Calculated properties

C4 Nb2 Ta1 V1 in R-3m by HSE06 => calculated band gap 0.0 eV
Nb1 W3 in Immm, at 2 GPa by PBEsol => calculated band gap 0.0 eV
Li5PS in P4/mmm by evGW@r2SCAN => calculated band gap 3.0 eV
half-Heusler TiIrSb in F-43m, at 2 GPa by vdW-DF-cx => calculated band gap 0.9 eV; vs observed: TiIrSb (F-43m) at ambient pressure: optical gap 2.4 eV (diffuse reflectance)